At the DFT-PBE level, MgZn3O4 (#121) (-3% biaxial strain in the (100) plane) shows a computed smallest direct gap of 1.273 eV. Experiment gives MgZn3O4 (alloy, P63mc) a band gap of 3.83 eV (film, optical absorption).